non-SCC DFTB (tight binding) predicts that w-BN (sheared by +3.38% between the [1-100] and [11-20] axes) has an energy relative to the unstrained cell of 7.034 meV/atom and a shear stress of 10.45 GPa. rev-vdW-DF2 gives ordered Si1.5Ge0.5C in #44 a volume of 13.2 Å³ per atom. PBE gives Rb2PbCdCl6 in #123 (pressurized to 3 GPa) a volume of 30.9 Å³ per atom. PET-OMat-S (machine-learned potential) gives periclase (MgO) a longitudinal speed of sound in a polycrystal of 9.431 km/s, a transverse speed of sound in a polycrystal of 5.804 km/s and an elastic Debye temperature of 895.9 K. Measurements on it find a longitudinal speed of sound of 9.57 km/s, a transverse speed of sound of 6.05 km/s (298 K) and a Debye temperature of 936 K (periclase, 298 K, from elastic constants, from room-temperature elastic moduli). r2SCAN gives SrMnO3 in #194 a largest spin moment on one atom of 2.800 μB. In the lab, SrMnO3 (cubic, Pm-3m) shows an ordered moment of 2.6 μB (for Mn, 77 K). PET-OMAD-S (machine-learned potential) gives HfPtGe2 in #31 (+2% biaxial (001) strain at constant perpendicular cell length) an energy relative to the unstrained cell of 12.36 meV/atom and a mean in-plane stress, positive in tension of 5.393 GPa. HSE06 gives AlInSb2 in R3m (remark: doubtful: it includes the strain energy of another functional's geometry) an energy relative to the P-4m2 order of 8.622 meV/atom. mBJ predicts that SrAl2HfO6 in R32 (at 4 GPa) has a calculated band gap of 5.19 eV. PBE gives RbTlPtI6 in F-43m (remark: doubtful: it includes the strain energy of another functional's geometry) a formation energy of -0.69 eV per atom. r2SCAN predicts that inverse perovskite Sc3AlN has a density of states within about 0.2 eV of the Fermi level of 0.460 states/eV per atom, a shear modulus (Hill average) of 92.84 GPa, a Young's modulus (Hill average) of 219.8 GPa, an elastic constant C11 of 240.2 GPa, an elastic constant C12 of 53.75 GPa and an elastic constant C44 of 92.58 GPa. As measured, it has a Young's modulus of 249 GPa (cubic). LDA gives AuAlGa in F-43m a lowest optical phonon at the zone centre (negative if imaginary) of 168.7 cm⁻¹. PBEsol gives Li2FeNi3O8 in #166 (under uniaxial strain of +3% in the [0001] direction) (remark: doubtful) a volume of 9.2 Å³ per atom. PBE predicts that Ta5Al2C3 in #166 (-1% equibiaxial strain in (0001)) has a volume of 13.6 Å³ per atom. optB86b-vdW predicts that ZrTiNb2N4 in #160 (+2% biaxial (0001) strain at constant perpendicular cell length) has a density of states within about 0.2 eV of the Fermi level of 0.421 states/eV per atom. GFN1-xTB (tight binding) gives cubic InN a volume of 17.4 Å³ per atom. Experimentally, InN (P63mc) has a volume of 15.39 Å³/atom (diffraction). PBE+D3(BJ) predicts that ZrMoSe2Te2 in #156 has a density of states within about 0.2 eV of the Fermi level of 0.460 states/eV per atom. GFN1-xTB (tight binding) predicts that NbWMo2S8 in #156 has an elastic constant C44 of 4.44 GPa and a Poisson's ratio (Hill average) of 0.322. RPBE predicts that GeSiC in #44 (-1% equibiaxial strain in (001)) has a density of states within about 0.2 eV of the Fermi level of 0.119 states/eV per atom. PET-OMAD-S (machine-learned potential) predicts that Ag3Sb in #25 (+1% equibiaxial strain in (001)) has a volume of 19.0 Å³ per atom. In experiments on unstrained Ag3Sb (Pmm2), the volume is 18.69 Å³/atom (diffraction). r2SCAN gives a sheet of TiSSe a density of states within about 0.2 eV of the Fermi level of 0.201 states/eV per atom. PBEsol gives Sr4HgCdGe2 in R-3m (at 2 GPa) a change in volume of -4.791 %. PET-OMAD-S (machine-learned potential) gives YN in #187 an energy relative to the rocksalt structure of 474.2 meV/atom. WC predicts that ScVMo2 in #10 has a density of states within about 0.2 eV of the Fermi level of 1.007 states/eV per atom and a mean Fermi velocity of 3.807 10⁵ m/s. PBEsol predicts that Co2ZrSi2 in #139 (under uniaxial strain of -1.5% in the [110] direction) has a volume of 13.0 Å³ per atom. PET-OMAD-S (machine-learned potential) gives InBN2 in P3m1 a volume of 10.5 Å³ per atom. r2SCAN predicts that B2 NiAl (pressurized to 4 GPa) has a volume of 11.5 Å³ per atom. Experimentally, NiAl (Pm-3m) at ambient pressure has a volume of 11.96 Å³/atom (diffraction). PET-OMat-S (machine-learned potential) gives Ga3Al3As5Sb in #156 a bulk modulus of 59 GPa. SevenNet-0 (machine-learned potential) gives ZnCd3Se2Te2 in P3m1 a shear modulus (Hill average) of 11.43 GPa, a Young's modulus (Hill average) of 31.27 GPa, an elastic constant C11 of 53.07 GPa, an elastic constant C12 of 33.15 GPa, an elastic constant C13 of 28.91 GPa and an elastic constant C33 of 68.78 GPa. PBE gives LaYS3 in #156 (under uniaxial strain of +1% in the [11-20] direction) an energy relative to the unstrained cell of 0.081 meV/atom and a uniaxial stress, positive in tension of 0.122 GPa. PBE predicts that GeSi3O8 in C2/m has an electron effective mass of 0.43 electron masses. r2SCAN predicts that BaSe in #225 (in the BaS lattice) has a bulk modulus of 59 GPa. In the lab, BaSe (Fm-3m) shows a bulk modulus of 43 GPa (high-pressure x-ray diffraction). PBE+D3(BJ) gives ScCl3 in #148 (+3% equibiaxial strain in (0001)) (remark: without LO-TO splitting) a highest zone-center phonon of 333 cm⁻¹.